Calculated properties

compound	space group	case	expt.	method	remark	result
H$_{4}$MnAs$_{3}$NS$_{6}$	R3	point defect $\mathrm{P_{N}}$, 1 in 4	-	DFT-HSE06	doubtful: it includes the strain energy of another functional's geometry	ΔE$_{sub}$ 2.42 eV
PbSb2O6-type MnSb$_{2}$O$_{6}$	-	-	MnSb2O6 (trigonal chiral P321): ordered moment 4.6 μB (for Mn, 2.6 K, neutron powder diffraction)	PBEsol+SOC	-	max. atomic spin moment m$_{s}$ 4.507 μB; magnitude of the largest atomic orbital magnetic moment 0.001 μB